DFT results

| compound | space group | case | observed | functional | remark | result |
|---|---|---|---|---|---|---|
| Ga2MgSe4 | P-42m | - | - | PET-OMAD-S (machine-learned potential) | - | formation energy per atom -0.75 eV per atom |
| AlCdSbSe | R3m | under biaxial strain of -1% in the (0001) plane | - | PBEsol+D3(BJ) | - | calculated Eg^dir 0.456 eV |
| BaO4W | I41/amd | - | BaO4W (I41/a): refractive index = 1.84 | r2SCAN | - | lowest Γ-point phonon frequency excluding acoustic modes (imaginary reported as negative) 56.51 cm⁻¹; average electronic part of the relative permittivity 2.898; zero-frequency electronic refractive index (directional average) 1.702; birefringence Δn (ne − no) 0.100 |
| Cu3PtRh2 | Amm2 | sheared by +4.5% between the [100] and [010] axes | - | r2SCAN+SOC | - | density of states within about 0.2 eV of the Fermi energy 1.068 states/eV per atom; strain energy per atom 8.123 meV/atom; shearing stress (τ) 4.506 GPa |
| GePd5Si4 | P4/mmm | with the lattice vectors of Ru5GeSi4 | - | HSE06 | doubtful | density of states within about 0.2 eV of the Fermi energy 0.232 states/eV per atom |
| Al2SrTe4 | I422 | under biaxial strain of -0.75% in the (001) plane | - | r2SCAN+D3(BJ) | - | calculated VBM–CBM gap 1.91 eV |
| CaGe2Hg2Sr3 | P-4m2 | - | - | PBEsol | - | average volume per atom 27.6 Å³/atom |
| AuLi2Si | F-43m | - | - | r2SCAN | - | EPC constant λ 0.454; electron mean free path at 300 K 10.65 nm |
| LaCuGa2 | R-3m | on the lattice of LaAuGa2 | - | PBEsol | - | calculated VBM–CBM gap 0.00 eV |
| La6As3P | Cm | - | - | r2SCAN | - | average volume per atom 33.6 Å³/atom |
| CdMg2Te5Zn2 | I-4m2 | - | - | r2SCAN+D4 | - | effective mass of electrons 0.15 m_0 |
| CdI6Pb2 | P-31m | -2.25% biaxial strain in (0001), no Poisson relaxation | - | rVV10 | - | strain energy per atom 5.866 meV/atom; ⟨σ∥⟩ (tension positive) -1.069 GPa |
| As2In5NP2 | R3m | -2.4% biaxial strain in (0001), no Poisson relaxation | - | r2SCAN | - | strain energy per atom 14.96 meV/atom; ⟨σ∥⟩ (tension positive) -4.266 GPa |
| AgPS | Pnma | under biaxial strain of -1.2% in the (001) plane | - | SG4 | - | average volume per atom 19.7 Å³/atom |
| W3V | Cmmm | - | - | SevenNet-l3i5 (machine-learned potential) | - | Voigt–Reuss–Hill shear modulus 64.45 GPa; VRH-averaged elastic modulus E 180.9 GPa; νH 0.404; aggregate compressional wave velocity VP 4.977 km s⁻¹; aggregate shear-wave velocity VS 2.000 km s⁻¹; θD^el 270.4 K |
| OSc6Zn2 | Fm-3m | with the lattice vectors of Mg2Sc6O | - | PBEsol | without LO-TO splitting | highest optical phonon frequency at Γ 378 cm⁻¹ |
| As2InZn | P2/m | - | - | r2SCAN | - | density of states within about 0.2 eV of the Fermi energy 0.376 states/eV per atom; average Fermi velocity 8.073 10⁵ m/s; free-carrier plasma energy averaged over all directions 6.383 eV; direction-averaged ρλ 12.39 10⁻¹⁶ Ω m² |
| La2PdRu | P4/mmm | - | - | PBEsol | - | density of states within about 0.2 eV of the Fermi energy 0.335 states/eV per atom; free-carrier plasma energy averaged over all directions 3.356 eV; unscreened plasma energy in the basal plane 3.368 eV; free-carrier plasma energy in the c direction 3.334 eV; direction-averaged ρλ 27.20 10⁻¹⁶ Ω m²; (ρλ)_ab 27.56 10⁻¹⁶ Ω m² |
| AgBaRbSe4V | I-4 | - | - | PBEsol | - | lowest Γ-point phonon frequency excluding acoustic modes (imaginary reported as negative) 25.33 cm⁻¹ |
| GaAl2As3 | P3m1 | +2% biaxial strain in the (10-10) plane | - | HSE06 | - | calculated Eg^dir 1.727 eV |
| CHfMo2N2 | I4mm | - | - | optPBE-vdW | - | average volume per atom 11.2 Å³/atom |
| AuZn4 | Immm | with the lattice vectors of AuAg4 | - | HSE06 | - | calculated VBM–CBM gap 0.00 eV |
| B4Rh2Ta | Immm | - | - | LDA | - | calculated VBM–CBM gap 0.00 eV |
| Au3InSc4 | R-3m | at 3 gigapascals | - | rMS-RPBEl | - | average volume per atom 19.8 Å³/atom |